Q: What does EAM (force field) give for NiFe4 [#87] (remark: without LO-TO splitting)?
A: The ω_max(Γ) is 294 cm-1.

Task: estimate the SCAN result for zinc-blende CdSe [F-43m].
Answer: electron band mass 0.09 m₀
Experimentally, CdSe (F-43m) has an electron mass of 0.119 m_e (film, doped, 10.5 nm, 4.2 K, cyclotron resonance).

Task: estimate the r2SCAN result for Sc4TaNbCo6 [I4/mmm].
Answer: mean density of states in a window of roughly ±0.4 eV centred on EF 0.472 states/eV per atom, DOS spin polarization near EF 62.94 %, G_Hill 72.37 GPa, VRH Young's modulus 182.7 GPa, C11 234.9 GPa and C12 82.16 GPa

Q: What does RS-DDH give for KVCl6 [F-43m] (-1% uniaxial strain along [111])?
A: The computed bandgap is 2.73 eV.

Task: estimate the DD-r2SCANH result for K2TaNbO6 [Cm] (+2% uniaxial strain along [001]).
Answer: computed min. direct gap 4.800 eV

Task: estimate the PET-OMat-S (machine-learned potential) result for Li2NaKRb4Te4 [#121].
Answer: atomic volume 38.1 Å3/atom

Task: estimate the r2SCAN+D3(BJ) result for C6H8N2O2 [#14].
Answer: maximum distance from C to its first-shell neighbors 1.476 Å

Task: estimate the HSE06 result for AgNiRhCl6 [P-31m].
Answer: magnetization M 0.22 μB/atom

Q: What does HSE06+D3(BJ) give for BaP2O4H4 [#68] (uniaxial [001] strain of +0.5%)?
A: The computed min. direct gap is 6.719 eV and the hole effective mass (harmonic mean over directions) is 1.610 m₀.

Q: What does WC give for LaYAl2O6 [P-3m1]?
A: The computed bandgap is 3.44 eV.

Task: estimate the PBEsol result for Al2In3N2P3 [#160] (under biaxial strain of -1% in the (0001) plane).
Answer: computed bandgap 0.00 eV

Task: estimate the Stillinger-Weber (force field) result for HgCd3SeS3 [#46].
Answer: atomic volume 25.6 Å3/atom